Calculated properties

At the PBE+D3(BJ) level, zinc germanium nitride (ZnGeN2) (space group P-6m2, hexagonal) shows a volume per atom of 12.9 Å3/atom. Experiment gives ZnGeN2 (Pna21) a volume of 11.40 Å³/atom (diffraction).
According to PBE+D3(BJ), VBrCl (space group Cm, monoclinic) has a volume per atom of 22.2 Å3/atom.